Within GGA-PBE, CoNi3Si4 (No. 6) is found to have a cell volume per atom of 12 Å³/atom.

corundum-type In2O3 (R-3c) (+3.6% biaxial strain in the (0001) plane) was studied in LAK, where its strain energy per atom equals 29.90 meV/atom and its average in-plane stress (tensile positive) equals 10.61 GPa.

Within GGA-PBE, Al7MoNi3W (No. 149) (on the lattice of WMoPt3Al7) is found to have a mean nearest-neighbor separation of 2.678 Å and an average Ni-site bond length (12 nearest neighbors) of 2.783 Å.

Experimentally, unstrained HfSe2 (1T, P-3m1) has a smallest direct gap of 2.02 eV (reflectivity). Within GW (G0W0@PBE), 1T-HfSe2 (P-3m1) (+2.25% shear strain between [11-20] and [0001]) is found to have a theoretical smallest valence-to-conduction band gap at the same k-point of 2.079 eV.

CoMnO6Sr3 (No. 167) was studied in PBE+U, where its ΔEf equals -2.5 eV/atom.

Within HSE06@PBE, lanthanum orthotantalate (LaTaO4) (No. 119) (-0.5% uniaxial strain along [110]) is found to have a theoretical bandgap energy of 4.2 eV.

Within PET-OMAD-S (machine-learned potential), GeSb2Se2Te2 (Pmm2) (remark: without LO-TO splitting) is found to have a highest-frequency Γ mode without LO–TO splitting of 207 cm-1.

rock-salt EuTe (Fm-3m) was studied in GGA-PBE, where its net magnetic moment μ equals 3.5 μ_B/atom.

Li5AgCl6 (P-3m1) (-4.5% uniaxial strain along [1-100], other dimensions held) was studied in r2SCAN meta-GGA, where its theoretical smallest valence-to-conduction band gap at the same k-point equals 4.181 eV.

In the lab, CaO (Fm-3m) at ambient pressure shows a highest zone-centre phonon of 311 cm⁻¹. Within TPSS, calcia (CaO) (at 6 GPa) (remark: without LO-TO splitting) is found to have a highest-frequency Γ mode without LO–TO splitting of 313 cm-1.

Within rigid-ion Morse (force field), O12Si3Sn2Ti (No. 3) is found to have a cell volume per atom of 16 Å³/atom.

zinc-blende cadmium(II) sulfide (No. 216) (-1% biaxial strain in the (001) plane) was studied in DFT-LDA, where its strain energy per atom equals 1.076 meV/atom and its average in-plane stress (tensile positive) equals -0.494 GPa.